Simulation summary

1. open-framework Si (Si24) (Cmcm): PBE V/N 22.0 Å³/atom [experiment: Si (Fd-3m): volume 20.02 Å³/atom (298 K, diffraction)]
2. FeSi (P6/mmm): PBE V/N 13.0 Å³/atom
3. BaLiTeF (P4/nmm), (110)-plane biaxial strain: -2.4%: PBEsol V/N 23.3 Å³/atom
4. ordered HgS0.75Te0.25 (Cm): revPBE V/N 30.3 Å³/atom